Simulation summary

## InAg8Te6 (P1), pair arrangement: intermediate
DFT-PBEsol results
minimum In–In separation: 4.670 Å

## Zn2STe (Cm), Se substituting for Te (site 2 of 3), 1 in 9
DFT-r2SCAN results
unit cell dimension a: 7.018 Å
lattice constant b: 4.052 Å
unit cell dimension c: 20.06 Å
average bond length at the dopant site (4 nearest neighbors): 2.440 Å
per-atom volume change ΔV/V0: -1.397 %

## Li2Ag2TiS4 (I-42m), Sb-for-Ti substitution (Sb_Ti), 1 out of 4
DFT-r2SCAN results
net spin magnetization integrated over the cell: 1 Bohr magnetons
maximum site-projected spin moment: 0.150 Bohr magnetons

## W2SeTe3 (P2/m), two-dimensional structure, layer count 4
DFT-HSE06 results
E_vac − E_CBM: 3.49 eV

## InSbSe2 (R-3m), P-for-Se substitution (P_Se), 1 out of 14
DFT-PBEsol results
ΔE_sub: 0.71 eV

## D019 Fe3Sn (P63/mmc)
BEEF-vdW results
average DOS within approximately ±0.4 eV of the Fermi level: 0.681 states/eV per atom
spin polarisation of the electronic states near the Fermi level: -22.63 %
maximum site-projected spin moment: 2.419 Bohr magnetons
experimental value: ordered moment = 2.27 μB (single crystal, for Fe, 2 K, SQUID saturation magnetisation per Fe)

## (100)-oriented CdHg4STe4 surface (Imm2), 6.8 Å slab
DFT-HSE06 results
theoretical direct band gap: 1.603 eV

## LaPdHg (P-62m)
DFT-PBEsol results
average DOS within approximately ±0.2 eV of the Fermi level: 0.680 states/eV per atom

## (100)-oriented YHOSe surface (P21/m), 10.3 Å slab
DFT-HSE06 results
γ_surf: 0.47 J/m2

## LaIrO4 (P21/c), Rh-for-Ir substitution (Rh_Ir), 1 out of 4
DFT-r2SCAN results
remark: doubtful: the average over energy may be far from the value at the Fermi level itself, and can even change the other way
spin polarisation of the electronic states near the Fermi level: -14.04 %

## (110)-oriented Fr2Ni3S4 surface (Fmmm), 10.1 Å slab
DFT-PBEsol results
theoretical band-gap energy: 0.00 eV

## MgMo2Si2 (P4/mbm)
rev-vdW-DF2 results
remark: doubtful: it includes the strain energy of another functional's geometry
ΔHf: -0.15 eV/atom

## Cs2N3Cl (P4/mbm)
DFT-HSE06 results
ΔHf: -0.75 eV/atom

## 2H-TaSe2, Fe-for-Ta substitution (Fe_Ta), 1 out of 8
optB88-vdW results
remark: doubtful: it includes the strain energy of another functional's geometry
ΔE_sub: 1.38 eV

## CaTi2O4 (Cmcm), Bi-for-Ca substitution (Bi_Ca), 1 out of 6
DFT-HSE06 results
ΔE_sub: 6.97 eV

## Ag2GeSTe2 (Cmc21)
r2SCAN+SOC results
remark: doubtful: it includes the strain energy of another functional's geometry
ΔHf: -0.12 eV/atom

## SrCu2O2 (I41/amd)
GAM results
theoretical maximum gap around the Fermi energy: 1.883 eV
theoretical occupied-unoccupied gap: 1.883 eV
experimental value: optical gap = 3.3 eV (tetragonal, direct, approximate)

## HfNi2As2 (P-3m1), Co substituting for Ni, 1 in 12
DFT-r2SCAN results
unit cell dimension a: 3.929 Å
unit cell dimension c: 5.903 Å
average bond length at the dopant site (4 nearest neighbors): 2.290 Å
per-atom volume change ΔV/V0: -0.203 %

## ZrSnPtS6 (Cm)
MS1 results
remark: doubtful: it includes the strain energy of another functional's geometry
ΔHf: -0.77 eV/atom

## Sr3Zn6Al3Si2Ge (C2)
DFT-r2SCAN results
mass density: 4.849 g/cm³
mean nearest-neighbour distance: 2.682 Å
unit cell dimension a: 5.974 Å
lattice constant b: 11.05 Å
unit cell dimension c: 9.412 Å
interaxial angle β in the conventional cell: 107.5 deg

## (10-10)-oriented InNiF6 surface (R-3), 7.3 Å slab
DFT-HSE06 results
remark: doubtful: this k-mesh is coarse for a metal
E_vac − E_CBM: 8.03 eV

## (001)-oriented FeF2 surface (Pbcn), 9.8 Å slab
DFT-HSE06 results
remark: not the ground state
theoretical band-gap energy: 3.28 eV

## MoRuAl (I4mm)
DFT-r2SCAN results
unit cell dimension a: 2.950 Å
unit cell dimension c: 9.776 Å

## In3GaP3Sb (Amm2)
HISS results
theoretical direct band gap: 1.224 eV

## LuAg4 (C2/m), neutral Lu vacancy, 30-atom cell, Ag-rich
DFT-r2SCAN results
formation energy: 1.25 eV

## (100)-oriented HfNi2Si2 surface (I4/mmm), 3.7 Å slab
SevenNet-l3i5 (machine-learned potential) results
γ_surf: 1.63 J/m2

## rock-salt SnSe (Fm-3m), Li substituting for Sn, 1 in 16
DFT-r2SCAN results
remark: doubtful
ΔE_sub: -1.73 eV

## Ni2GaGe2 (Pmmn), (100) surface, 6.0 Å film
SevenNet-l3i5 (machine-learned potential) results
γ_surf: 0.66 J/m2

## Y2PtAg (P4/mmm)
DFT-r2SCAN results
remark: doubtful
average DOS within approximately ±0.2 eV of the Fermi level: 0.617 states/eV per atom

## NiSe (R-3m), two-dimensional structure, layer count 2
HSE06+D3(BJ) results
E_vac − EF: 5.02 eV

## SrRh6As4 (P-6m2), Bi-for-As substitution (Bi_As) (9-fold site), 1 out of 12
HSE12s results
average DOS within approximately ±0.4 eV of the Fermi level: 0.364 states/eV per atom

## (11-20)-oriented Rb2MnHgCl6 surface (R-3), 10.9 Å slab
HSE12s results
remark: not the ground state
IP: 7.53 eV